Calculated properties

According to GGA-PBEsol, TaRhCoCd in I4̄m2, tetragonal has a formation energy from the elements of -0.1 eV/atom.
At the PET-MAD-S 1.6 (machine-learned potential) level, TaRu in P4/nmm, tetragonal shows a volume per atom of 16 A^3/atom. When TaRu (P4/mmm) is measured, the volume is 15.79 Å³/atom (diffraction).
At the GGA-PBEsol level, BaSrAu₂P₂ in I4̄m2, tetragonal (1 + 1 superlattice) shows a volume per atom of 24 A^3/atom.
According to v2-sregTM, Sc₂HfIn in P4/mmm, tetragonal has a mean density of states in a window of roughly ±0.4 eV centred on EF of 0.969 states/eV per atom.
According to HSE, Rh₂Ag in P3̄m1, trigonal has a volume per atom of 15 A^3/atom.
At the WC level, Ba₈PbGeP₂ in P4/mmm, tetragonal (1 + 1 superlattice) shows a mean density of states in a window of roughly ±0.4 eV centred on EF of 0.648 states/eV per atom.
At the r²SCAN level, Mg₂ZrTiO₆ in R3, rhombohedral (2 + 2 superlattice) shows a volume per atom of 11 A^3/atom.
According to HSE, PtAlIn in P4/nmm, tetragonal (1 + 1 superlattice) has a compression modulus of 121 GPa.
According to PET-MAD-S 1.6 (machine-learned potential), PdAuSn₈ in P2/c, monoclinic (2 + 2 superlattice) has a modulus of rigidity (Hill average) of 18.75 GPa, a Hill Young's modulus EH of 50.48 GPa, a Poisson's ratio νH in the Hill approximation of 0.346, a polycrystalline longitudinal elastic wave velocity vl of 3.085 km s⁻¹, a S-wave velocity of the polycrystalline material of 1.498 km s⁻¹ and a θD^el of 171.6 K.
At the r²SCAN+D3(BJ) level, 2H-CrS₂ shows a calculated electronic band gap of 0.5 eV.
According to GGA-PBEsol, Zr₂Fe₇ in C2/m, monoclinic has an average distance from Zr to its 16 nearest neighbors of 2.878 Å.
According to MGGAC, HfFeZn₂Ag₂ in Imm2, orthorhombic (1 + 1 superlattice) has a magnetic moment per atom of 0.3 Bohr magnetons per atom.